optB88-vdW run on 2H-Se2W finished: V/N = 21.3 Å3/atom [experimental value: volume 20.26 Å³/atom (diffraction)]
PBE+D3(BJ) run on Br2N2VY (R3m) finished: V/N = 17.9 Å3/atom
PBEsol run on monoclinic Ga2O3, +3% uniaxial deformation along [010] finished: V/N = 10.9 Å3/atom [experimental value: unstrained Ga2O3 (C2/m): volume 10.44 Å³/atom (273 K, diffraction)]
PBEsol run on Co10Fe3Pt (P3m1) finished: V/N = 11.0 Å3/atom
PBE run on MgO5Zn4 (Cm) finished: V/N = 12.3 Å3/atom
r²SCAN run on plattnerite (O2Pb) finished: V/N = 14.2 Å3/atom [experimental value: volume 13.88 Å³/atom (diffraction)]
LAK run on Ru (Fm-3m) finished: V/N = 14.1 Å3/atom [experimental value: Ru (P63/mmc): volume 13.55 Å³/atom (diffraction)]
MACE-MPA-0 (machine-learned potential) run on InGaNSb (R3m) finished: V/N = 22.2 Å3/atom
PET-OMAD-S (machine-learned potential) run on Hf2N5Ti2Zr (Imm2), +2% equibiaxial strain in (001) finished: V/N = 11.0 Å3/atom
SevenNet-0 (machine-learned potential) run on La2LuO9Y3 (Cm) finished: V/N = 14.8 Å3/atom
MACE-MPA-0 (machine-learned potential) run on BaCa2PbS (P4/mmm) finished: V/N = 36.0 Å3/atom
PBE run on InSb (C2/m) finished: V/N = 28.7 Å3/atom [experimental value: InSb (F-43m): volume 33.85 Å³/atom (diffraction)]
WC run on FeCoB2 (Pmc21) finished: V/N = 7.7 Å3/atom
MACE-MPA-0 (machine-learned potential) run on NbO8ScSr4 (C2/m) finished: V/N = 15.2 Å3/atom
PBEsol run on CGaTa2 MAX phase (P63/mmc) finished: V/N = 14.0 Å3/atom
PBE run on GePSbZn2 (P4mm), at 3 gigapascals finished: V/N = 21.2 Å3/atom